Calculated properties

formula	symmetry	functional	result	experiment
δ-tantalum(III) nitride	-	CHGNet 0.3.0 (machine-learned potential)	atomic volume 11 Å³/atom	TaN (P6/mmm): volume 11.28 Å³/atom (diffraction)
Li2GaAlO4	C2/m	PBE+D3	harmonic average of the effective mass of holes over crystal directions 1.148 m_e	-